{"formula": "ordered ZnSe0.25S0.75", "sg": "P-43m, cubic", "case": "In atom occupying a Zn lattice site, 1 in 16", "xc": "PBEsol+U", "net spin magnetisation per cell [Bohr magnetons]": 0.922, "max. atomic spin moment ms [Bohr magnetons]": 0.217}
{"formula": "magnesium cadmium zinc sulfide (MgCdZn2S4)", "sg": "R3m, rhombohedral", "case": "(11-20) face, 9.8 Å film", "xc": "HSE06", "theoretical smallest direct gap [eV]": 3.435}
{"formula": "ordered GaP0.5Sb0.5(11-20) surface", "sg": "R-3m, rhombohedral", "case": "7.4 Å film", "xc": "optB88-vdW", "E_vac − EF [eV]": 4.45}
{"formula": "ordered WSe0.5S1.5", "sg": "Cm, monoclinic", "xc": "PBE+D3(BJ)", "crystal density [g/cm³]": 8.351, "average nearest-neighbour interatomic distance [Å]": 2.426, "a [Å]": 12.40, "lattice parameter b [Å]": 3.188, "c lattice constant [Å]": 5.517, "cell angle beta (conventional cell) [°]": 98.39}
{"formula": "cadmium indium aluminum sulfide (CdInAlS4)", "case": "neutral antisite In on the S sublattice (next to 3 Al) in a sheet, 28-atom cell", "xc": "PBE", "remark": "doubtful", "E_vac − EF [eV]": 4.11}
{"formula": "RuO2", "sg": "P42/mnm", "case": "N substituting for O, 1 in 16", "xc": "r2SCAN", "a [Å]": 4.520, "c lattice constant [Å]": 3.072, "⟨dNN⟩ (dopant site, 3-fold coordination) [Å]": 1.891, "ΔV/V (per-atom volumes) [%]": 0.347}
{"formula": "Li2TaNbO6", "sg": "R-3", "xc": "MACE-MPA-0 (machine-learned potential)", "remark": "doubtful: the cell and its end members may not have kept one structure", "ΔE_mix vs. R-3c LiNbO3 and R-3c LiTaO3 [meV atom⁻¹]": -8.657}
{"formula": "scandium gallium oxide (ScGa3O6)", "sg": "R3, rhombohedral", "xc": "PBE0", "theoretical VBM–CBM gap [eV]": 5.84}
{"formula": "ordered Mo0.5W0.5S2", "sg": "C2/m, monoclinic", "case": "2D sheet, 2 layers", "xc": "MACE-MPA-0+D3(BJ) (machine-learned potential)", "cleavage energy [J/m^2]": 0.51}
{"formula": "tungsten", "sg": "Im-3m, cubic", "experiment": "volume 15.85 Å³/atom (298 K, diffraction)", "xc": "PBE", "average volume per atom [Å3/atom]": 16.2}
{"formula": "Ge3Sn2SiN8", "sg": "Pm", "xc": "PET-MAD-S 1.6 (machine-learned potential)", "average volume per atom [Å3/atom]": 13.3}
{"formula": "palladium chromium antimonide (PdCrSb2)", "sg": "P-3m1, trigonal", "xc": "PBEsol", "a [Å]": 4.088, "c lattice constant [Å]": 5.518, "crystal density [g/cm³]": 8.359, "average nearest-neighbour interatomic distance [Å]": 2.727, "smallest interatomic separation [Å]": 2.721}